Simulation summary

θ-Al2O3 in C2/m, No. 12, (001) face, 21.9 Å film
functional: PBE
electron affinity χ: 3.68 eV
experiment: Al2O3 (phase not stated): electron affinity 1.92 eV

wurtzite InAs in P63mc, (11-20) surface, 10.7 Å film
functional: r2SCAN+D3(BJ)
electron affinity χ: 4.11 eV
experiment: InAs (F-43m): electron affinity 4.9 eV